First-principles data

r2SCAN gives LaEuRu4Si4 (lanthanum europium ruthenium silicide) in P4/mmm, tetragonal a density of states at the Fermi level of 0.65 per eV per atom.
r2SCAN with spin–orbit coupling predicts that Sr6Bi3P (strontium bismuth phosphide) in P21/c, monoclinic has a SOC-induced valence-band spin splitting of 0.00 meV, a spin-splitting parameter α of the valence band of 0.00 eV Å, a conduction-band spin splitting of 0.00 meV and a linear spin-splitting coefficient of the conduction band of 0.00 eV Å.
r2SCAN+U gives Tl2HgNpI6 (thallium mercury neptunium iodide) in R3, rhombohedral a magnetization of 0.070 T.
r2SCAN gives ordered Mg2.5Zn0.5Au2 in P4/mmm, tetragonal a L* value of 95, a CIE a* of 0.00, a CIE 1976 b* coordinate of 1 and a metric chroma C*ab of 1.
r2SCAN predicts that HfPdAu6 intermetallic in C2/m, monoclinic has a L* value of 77, a CIE a* of 1, a CIE 1976 b* coordinate of -1 and a metric chroma C*ab of 1.
r2SCAN+rVV10 gives La6BiAs3Te2 in C2/m, monoclinic a calculated band-gap energy (incl. SOC) of 0.00 eV.
r2SCAN+U gives CuNiP2O7 in P-1, triclinic an E_form of -2.0 eV/atom.
r2SCAN gives LaAuO3 (lanthanum gold oxide) in Pbcm, orthorhombic an electron band mass of 3.30 mₑ.
r2SCAN predicts that Li2CeScSe4 (lithium cerium scandium selenide) in P2/m, monoclinic has a hole eff. mass (b direction) of 13 mₑ.
r2SCAN+U gives cavoite (CaV3O7) a mean net atomic charge of Ca from Bader analysis of 1.66 e, a mean net atomic charge of V from Bader analysis of 2.11 e and a mean net atomic charge of O from Bader analysis of -1.14 e.
r2SCAN+U shifted to the HSE06 gap gives cobalt(II) metavanadate in P21/c, monoclinic a refractive index nb at 589 nm of 2.61, a refractive index for 589 nm light polarised at an angle of 16° to the a-axis of 3.03 and a refractive index at 589 nm at 44° to the c axis of 3.10.
r2SCAN+rVV10 predicts that CsScUS5 (cesium scandium uranium sulfide) in Cmcm, orthorhombic has a S–S nearest-neighbor distance of 2.09 angstrom, a nearest-neighbour bond length d(Sc–S) of 2.57 angstrom, a nearest-neighbour bond length d(U–S) of 2.76 angstrom and a nearest-neighbour bond length d(Cs–S) of 3.49 angstrom.
r2SCAN predicts that Zr6AlTe2 in P-62m has a reflectance dip wavelength of 460 nm and a reflectance at the dip minimum of 42 %.
r2SCAN predicts that CaLa5N6 in C2/m has a nearest-neighbour bond length d(La–N) of 2.51 angstrom and a nearest-neighbour bond length d(Ca–N) of 2.59 angstrom.
r2SCAN predicts that Na6Cu9(PO4)8 in P-1 has a volume per atom of 11 Å3/atom. Experiment gives it a volume of 11.40 Å³/atom (diffraction).
HSE06 predicts that α-barium dichromate has a calculated direct band gap of 4.08 eV and a calculated band-gap energy (incl. SOC) of 4.07 eV.